Experimentally, undoped O4TaY (C2/c) has a band gap of 5.0 eV (transmittance). With MS2, we obtain for a substitutional lutetium impurity at the yttrium site in M-type O4TaY (1 in every 4 substituted) a calculated widest gap near the Fermi level of 4.338 eV and a calculated gap between filled and empty levels of 4.338 eV.